AgCrSbS4 (Imma, no. 74) / r2SCAN / volume per atom 20.9 Å3/atom
TlLaThS4 (I212121, no. 24) / r2SCAN+rVV10 / volume per atom 24.1 Å3/atom
KBaRh4As4 (Cmmm, no. 65) / r2SCAN / volume per atom 21.3 Å3/atom
UNbO4(OH)2 (Cm, no. 8) / r2SCAN+rVV10 / volume per atom 12.6 Å3/atom
RbGd2F7 (P-421m, no. 113) / PBE / volume per atom 17.4 Å3/atom
LiLa5S8 (I-4, no. 82) / r2SCAN / volume per atom 23.7 Å3/atom
CoVO4 (Pnc2, no. 30) / r2SCAN / volume per atom 9.1 Å3/atom
LiPbGaF6 (P312, no. 149) / r2SCANh / volume per atom 13.4 Å3/atom
Ba2IrO5 (P4/mmm, no. 123) / r2SCAN+rVV10 / volume per atom 16.7 Å3/atom
CaUF5 (P212121) / r2SCAN / volume per atom 14.4 Å3/atom
UNSe (R-3m) / r2SCAN / volume per atom 20.8 Å3/atom
EuF3 (P63/m) / r2SCAN / volume per atom 14.4 Å3/atom; vs lab value: EuF3 (Pnma): volume = 12.74 Å³/atom (diffraction)